crystal  space group  case  method  total (electronic + ionic) dielectric constant  measured
4H-SnS₂  -  biaxially strained by +0.8% in the (0001) plane  PBE+D3(BJ)  15.4  unstrained SnS2 (P-3m1): static permittivity = 6.2 (along c)
TiO2  P3221  -  GGA-PBE  8.5  TiO2 (rutile, P42/mnm): static permittivity = 100 (ceramic)
Na₂HCl  No. 166  biaxially strained by +0.5% in the (101̄0) plane  GGA-PBE  10.5  -
SnO2  P3121  -  LDA  10.3  SnO2 (P42/mnm): static permittivity = 13 (298 K)